Simulation summary

Compound, Symmetry, Case, expt., Method, Volume [Å³/atom]
Ca3Pd6Sb5, Pmmn, -, -, DFT (r2SCAN), 21
Ga₂FeMn, P4/mmm, -, -, DFT (r2SCAN), 13
Sn₂MgO₅, Cmcm, -, -, hybrid DFT (HSE06), 13
SnRh₄La₂Sb₃, P4̄m2, -, -, r2SCAN+rVV10, 21
Al₆Co₅, Immm, -, -, DFT (PBEsol), 12
Cr₂MgO₄, Cmcm, -, Cr2MgO4 (Fd-3m): volume = 10.33 Å³/atom (diffraction), r2SCAN+U, 9
HfBaSi₃O₉, P6̄c2, -, volume = 14.20 Å³/atom (diffraction), DFT (r2SCAN), 14
La5Ge6, Cmmm, -, -, DFT (r2SCAN), 26
Tb3Si2S8I, C2/c, -, volume = 22.37 Å³/atom (diffraction), DFT (r2SCAN), 23
MgLaNaTeO₆, P2₁/m, -, -, HSE06+D3, 12
HgGaAlO4, Imma, -, -, DFT (r2SCAN), 11
PrAsTe, Pnma, -, "volume = 26.90 Å³/atom (153 K, diffraction)", r2SCAN+rVV10, 28
Cs6Cr2O7, P21/c, -, -, hybrid DFT (HSE06), 24
rhombohedral K2Sn2O3, R-3m, -, volume = 21.28 Å³/atom (diffraction), rev-vdW-DF2, 21
In₂KSb₂, P6₃/mmc, -, -, r2SCAN+rVV10, 35
K2Pd3P2, P21/c, -, -, DFT (r2SCAN), 22
Y2Os, I4/mmm, -, -, r2SCAN+rVV10, 25
Lu3Ag4Sn4, Immm, -, -, DFT (r2SCAN), 22
ZrIn₃₁N₃₂, Pm3̄m, -, -, DFT (r2SCAN), 13
Rh₂MgY₂, P4/mbm, -, -, DFT (r2SCAN), 21
Cu₃BaSb₂, P1̄, no spin, -, DFT (r2SCAN), 23
stannite-type SnCdCu₂Se₄, -, -, volume = 24.26 Å³/atom (diffraction), DFT (r2SCAN), 25
AlNi₂Ca, Pmma, -, -, DFT (r2SCAN), 17
YSc2Si4, Cmcm, -, -, DFT (r2SCAN), 18
Fe4CoAl2, R-3m, -, -, DFT (r2SCAN), 12
Zr15WO32, P1, -, -, DFT (r2SCAN), 12
HfTeS, P3̄m1, -, -, r2SCAN+rVV10, 27
OsSbTe, P2₁/c, -, -, DFT (r2SCAN), 23
Ag₃Pd₄, Immm, -, -, DFT (r2SCAN), 16
PbGa4O7, C2/c, -, -, DFT (r2SCAN), 14
HgCu₂GeTeS₃, Cm, -, -, HSE06+D3, 21
L12 SnPt₃, -, -, volume = 16.00 Å³/atom (diffraction), DFT (LDA), 16